DFT results

| Compound | Symmetry | Theory | Result | lab value |
|---|---|---|---|---|
| Li3NbO4 | Pmn21 | HSE06 | calculated band gap 6.94 eV | - |
| ZnPt2Ru3O12 | Cmm2 | r2SCAN | formation energy -1.00 eV/atom | - |
| Fe2O(NO3)4(20-1) surface | C2, monoclinic | r2SCAN+U+rVV10 | ionization potential 8.37 eV | - |
| KCu3O4(001) surface | P4/mmm, tetragonal | r2SCAN+U+rVV10 | surface energy 0.41 J/m2 | - |
| CoTi7N8 | Fm-3m | r2SCAN | density 5.56 g/cm³; energy above competing phases 42 meV/atom; cohesive energy 6.44 eV/atom; states at Fermi level 0.37 per eV per atom | - |
| Li2BiSbS4 | Pmn2_1, orthorhombic | r2SCAN+D4 | volume 22.6 Å³/atom | - |
| PbTiO3 | R-3 | r2SCAN | formation energy -2.52 eV/atom | PbTiO3 (P4mm): formation enthalpy -1191 kJ/mol (single crystal, 298 K, Knudsen effusion mass spectrometry with DSC heat capacities) |
| ilmenite-type CaSnO3(10-17) surface | - | r2SCAN | surface energy 1.10 J/m2 | - |